Computed values

When hexagonal chromium disilicide is calculated with r²SCAN, the volume is 11.6 Å^3/atom. As measured, it has a volume of 12.02 Å³/atom (diffraction). When tetragonal silver gallium disulfide is calculated with r²SCAN+rVV10, the volume is 21.2 Å^3/atom. Measurements on it find a volume of 21.30 Å³/atom (diffraction).